Computed values

| Compound | Symmetry | System | Theory | Result | expt. |
|---|---|---|---|---|---|
| K2GeF6 | Fm-3m | - | HSE06 | atomic volume 16.1 Å³ per atom | K2GeF6 (P-3m1): volume 14.13 Å³/atom (diffraction) |
| NaAu3Ga | Pmn2_1 | spin-restricted | r²SCAN | ΔH_f -0.26 eV per atom | - |
| LiCu2TaTe4 | P-42m | - | r2SCAN+rVV10 | calculated monolayer E_g,dir − E_g 0.04 eV; single-layer E_vac − E_VBM (E_vac − E_F for a metal) 4.98 eV; vacuum level offset ΔE_vac between the two sides of an isolated layer 0.00 eV; calculated band gap increase from bulk to freestanding monolayer 0.41 eV; areal magnetization of an isolated monolayer 0 μB per nm² | - |
| scheelite GdCrO4 | - | element: Li | the filling of voids (a learned potential's choice of filling) | inserted Li per f.u. 2 | - |
| 2H-WSeS | P6_3mc | - | r²SCAN | r2SCAN-calculated ε_inf 10.54 | - |
| BiCdO2I | Amm2 | - | r2SCAN+D4 | D_calc 7.37 g/cm3 | - |
| kesterite Cu2MnSnSe4 | - | - | HSE06 | calculated smallest direct gap 0.95 eV | band gap 0.88 eV (kesterite, direct) |
| Bi2HfO4Se | P4/mmm | - | vdW-DF-cx | calculated band gap 0.85 eV | - |
| KAcTe2 | P6_3/mmc | - | PBEsol | ΔH_f -1.40 eV per atom | - |
| Ba2IrH5 | Cc | gap: HSE06 | the Bethe-Salpeter equation (on r2SCAN's bands) | BSE binding energy of the lowest singlet exciton 0.326 eV; energy offset ΔE of the lowest optically bright exciton from the lowest singlet state 118 meV; ΔE_ST 44.4 meV | - |
| TaRu3Si | Cmcm | - | PBE | atomic volume 14.4 Å³ per atom | - |
| Ac2MgO4 | I4/mmm | - | r2SCAN+U+rVV10 | calculated smallest direct gap 2.93 eV | - |
| NaAg3Bi2O6 | P-6c2 | - | DD-r2SCANH with spin-orbit coupling | difference between the lowest direct and fundamental band gaps (E_dir − E_g) in DD-r2SCANH 0.03 eV | - |
| GdYCo4B4 | P4/mmm | - | r²SCAN | atomic volume 11.9 Å³ per atom | - |
| ScBeGa | P6_3/mmc | - | r²SCAN | atomic volume 15.5 Å³ per atom | - |
| PdGeF6 | R-3 | - | PBE | calculated smallest direct gap 1.42 eV | - |
| HfZr3CN3 | Pm-3m | - | r²SCAN | bulk modulus 261 GPa | - |
| SbB3O6 | C2 | - | r2SCAN+D4 | D_calc 3.88 g/cm3; formation energy ΔE_cp relative to the most competing phases 136 meV per atom | - |
| Cs2(AsF6)F | P4/nmm | - | r²SCAN | net spin moment 0.00 Bohr magnetons per atom | - |
| V3B2S2 | P-3m1 | - | PBE | calculated band gap 0.00 eV | - |
| SCl4F2 | I-4 | - | r2SCAN+D4 | calculated band gap 2.91 eV | - |
| Li10Tl5Bi3Sb2 | R-3m | - | PBE | ΔH_f -0.40 eV per atom | - |
| KMn3AsS2 | Immm | - | r²SCAN | maximum magnetic moment on an individual atom 3.90 Bohr magnetons; J_s 0.00 T | - |
| CaZn2Sn2 | I4/mmm | - | r²SCAN | atomic volume 23.3 Å³ per atom | - |